First-principles data

Sr2CdBi2 (Cmc2_1, No. 36) / PET-OMat-S (machine-learned potential) / atomic volume: 36.4 Å3/atom
Ti4N3 (Cmmm, No. 65) / DFT-r2SCAN / atomic volume: 10.7 Å3/atom
ordered Mg0.5Cd0.5Pd (Fm-3m, No. 225) / DFT (LDA) / atomic volume: 15.5 Å3/atom
Na3CdF6 (R3, No. 146) / DFT-HSE06 / atomic volume: 14.4 Å3/atom
RbFeSe2 (C2/c, No. 15), (010) biaxial strain, ε = +1.6% / DFT-PBEsol / atomic volume: 28.3 Å3/atom
MgMnPt2 (Pmmm, No. 47), at a pressure of 3 GPa / DFT-PBEsol / atomic volume: 14.5 Å3/atom
Mg5Li (P-62m, No. 189) / DFT-r2SCAN / atomic volume: 22.0 Å3/atom
Cd2Al2Se5 (P-3m1) / PBEsol+D3(BJ) / atomic volume: 23.1 Å3/atom
Cd3SnSe4 (I-42m), +1% uniaxial strain along [100] / HSEsol / atomic volume: 30.1 Å3/atom
CoW (Pm-3m, No. 221) / HSE12s (remark: not the ground state) / atomic volume: 13.7 Å3/atom
C2HgN2 (I-42d, No. 122), at a pressure of 2 GPa / PET-OMAD-S+D3(BJ) (machine-learned potential) / atomic volume: 17.2 Å3/atom [expt.: C2HgN2 (I-42d) at ambient pressure: volume = 20.90 Å³/atom (diffraction)]
Mo2PtNi (I4/mmm, No. 139) / DFT-r2SCAN / atomic volume: 14.1 Å3/atom
RaCd2As2 (P-3m1) / DFT-r2SCAN / atomic volume: 28.9 Å3/atom
ordered ZrS0.5Se1.5 (P1, No. 1) / r2SCAN+D3(BJ) / atomic volume: 24.9 Å3/atom
MoNb2N3 (P63/mmc) / DFT (LDA) / atomic volume: 10.1 Å3/atom
Ba2Zn4AlGaSn2 (Amm2) / DFT-HSE06 / atomic volume: 24.3 Å3/atom